Computed values

[DFT (PBEsol)] elemental silver (Fm-3m, #225), at 20 gigapascals: phonon-limited resistivity at 300 K = 1.1 μΩ cm; vs lab value: Ag (Fm-3m) at ambient pressure: resistivity 1.59 μΩ cm (DC)
[vdW-DF2] TlScSe2 (I4/mcm, #140): volume = 32.1 Å³/atom
[BLYP] tungsten phosphide (I41md, #109): lowest optical phonon at the zone centre (negative if imaginary) = 96.78 cm⁻¹
[DFT (r2SCAN)] C15 CaPd2 (remark: doubtful): phonon-limited resistivity at 300 K = 22.1 μΩ cm
[DFT-LDA] InGa3P4 (P-4m2, #115): volume = 20.8 Å³/atom
[PET-OMAD-S (machine-learned potential)] Heusler HfNi2Al: shear modulus (Hill average) = 47.47 GPa, Young's modulus (Hill average) = 129.5 GPa, elastic constant C11 = 213.3 GPa, elastic constant C12 = 131.5 GPa, elastic constant C44 = 52.43 GPa, Poisson's ratio (Hill average) = 0.364
[SCAN] TiCu2Al (P2/m, #10), lattice parameters set to NiCu2Al values: density of states within about 0.2 eV of the Fermi level = 0.634 states/eV per atom
[DFT-LDA] LaRu2Si2 (I4/mmm, #139): density of states within about 0.2 eV of the Fermi level = 0.426 states/eV per atom
[r2SCAN+rVV10] magnesium germanium nitride (R3m, #160), +1.5% biaxial strain in (0001), no Poisson relaxation: theoretical band gap = 0.41 eV; vs lab value: MgGeN2 (Pna21): band gap 4.28 eV (film, optical transmittance)
[DFT (PBEsol)] BAlN2 (P-4m2, #115): density = 3.391 g/cm³, mean distance to the nearest neighbour = 1.692 Å, lattice constant a = 2.795 Å, lattice constant c = 4.125 Å, mean distance from the B site to its 4 nearest neighbours = 1.643 Å
[PET-OMat-S (machine-learned potential)] WMoRhAl5 (P4/mmm): lowest optical phonon at the zone centre (negative if imaginary) = 76.93 cm⁻¹
[PET-OMAD-S (machine-learned potential)] ScInAlN3 (P3m1, #156): bulk modulus = 209 GPa